formula & space group & system & functional & remark & result & experimental value \\
\hline
SnZn$_{4}$O$_{5}$ & I$\bar{4}$ & - & GGA-PBE & - & volume 13.8 Å³/atom & - \\
Ge$_{2}$SiC$_{3}$ & Cm & - & HSE & - & calculated band gap 0.75 eV & - \\
AgNO$_{2}$ & Imm2 & Au-on-Ag substitution (AuAg), site fraction 1/8 & HSE06@PBE & - & calculated widest gap near the Fermi level 2.499 eV; calculated gap between filled and empty levels 2.499 eV & - \\
L10 NiFe & P4/mmm & neutral O interstitial (O$_\text{i}$), 32 atoms per supercell & r²SCAN & - & largest shift of a host atom 0.151 Å & - \\
ordered Mg$_{0.5}$Zn$_{0.5}$SnO$_{3}$ & R3 & - & r²SCAN & - & hole mass (harmonic mean over directions) 2.088 m_e & - \\
PbSnTe$_{2}$ & R$\bar{3}$m & (11$\bar{2}$0) face, 8.9-Å-thick slab & HSE06@PBE & - & calculated smallest direct gap 1.017 eV & - \\
Pb$_{2}$SnBr$_{2}$I$_{4}$ & P3m1 & neutral Pb vacancy defect (VPb) (next to 3 Br and 3 I), 36 atoms per supercell & DFT-LDA & - & net spin moment of the cell 0.000 μB; largest spin moment on one atom 0.000 μB & - \\
ordered CdS$_{0.875}$Se$_{0.125}$ & Cmmm & As-on-S substitution (AsS) (site 2 of 3), site fraction 1/14 & GGA-PBEsol & doubtful: the moment doesn't fit the electron count, so bands are partly filled on this k-mesh & net spin moment of the cell 0.638 μB; largest spin moment on one atom 0.123 μB & - \\
PbSrNb$_{2}$O$_{6}$ & Cmmm & N-on-O substitution (NO) (2-fold site), site fraction 1/18 & GGA-PBE & - & substitution energy 2.10 eV & - \\
B3 AlSb & - & (110) face, 17.4-Å-thick slab & PBE+D3(BJ) & - & calculated smallest direct gap 1.293 eV & AlSb (F-43m): smallest direct gap = 2.22 eV (single crystal, 300 K, p-type, electroreflectance) \\
4H-CdI2 & P63mc & sheet, 3 layers & PBE+D3(BJ) & - & electron affinity 3.98 eV & - \\
Li$_{4}$GeS$_{3}$O & Cmc2$_{1}$ & Ga-on-Ge substitution (GaGe), site fraction 1/4 & r2SCAN+rVV10 & doubtful & net spin moment of the cell 0.333 μB; largest spin moment on one atom 0.042 μB & - \\
AuInSn & C2/m & (001) face, 17.4-Å-thick slab & r²SCAN & - & surface energy 0.38 J/m2 & - \\
Cu & - & (111)-cut slab, thickness ≈ 10 Å, Au substituted for the outermost Cu & GGA-PBEsol & doubtful & work function 5.03 eV & - \\
rock-salt ScN & Fm-3m & - & GGA-PBEsol & - & volume 11.1 Å³/atom & volume = 11.46 Å³/atom (diffraction) \\
AgCl & - & (110)-cut slab, thickness ≈ 10 Å, Cu substituted for the outermost Ag & GGA-PBEsol & - & electron affinity 5.32 eV & - \\
TiO2-II & Pbcn & - & PBE+U & - & calculated band gap 2.67 eV & TiO2 (Pbcn): optical gap = 3.18 eV (nanostructure, roughly, taken as an indirect gap, at an unstated temperature, by EELS and diffuse reflectance, on a nanocrystalline powder) \\
ordered Ga$_{1.5}$Al$_{0.5}$O$_{3}$ & R3 & Cd-on-Ga substitution (CdGa) (site 2 of 3), site fraction 1/12 & GGA-PBEsol & - & net spin moment of the cell 0.999 μB; largest spin moment on one atom 0.099 μB & - \\
Ag$_{2}$Cd & Immm & (100) face, 9.1-Å-thick slab & GGA-PBE & - & work function 4.04 eV & - \\
CaMgF$_{4}$ & Cmmm & Ag-on-Mg substitution (AgMg), site fraction 1/4 & GGA-PBE & - & net spin moment of the cell 1 μB; largest spin moment on one atom 0.547 μB & - \\
BiSbTe3 & P2/m & sheet, 2 layers & PBE+D3 & - & hole mass (harmonic mean over directions) 0.257 m_e & - \\
MgSb2O6 & P42/mnm & - & GGA-PBEsol & - & elastic constant C44 96.92 GPa; Poisson's ratio (Hill average) 0.266; longitudinal speed of sound in a polycrystal 7.134 km/s; transverse speed of sound in a polycrystal 4.030 km/s; elastic Debye temperature 594.2 K & - \\
MgGeN$_{2}$ & P3m1 & (11$\bar{2}$0) face, 9.6-Å-thick slab & revPBE+D3(BJ) & - & electron affinity 3.53 eV & - \\
Ge2SiC & Pmn21 & - & PET-MAD-S 1.6 (machine-learned potential) & doubtful: it relaxed to a cell whose proportions differ from the given one's by over 8% & energy of formation 0.26 eV/atom & - \\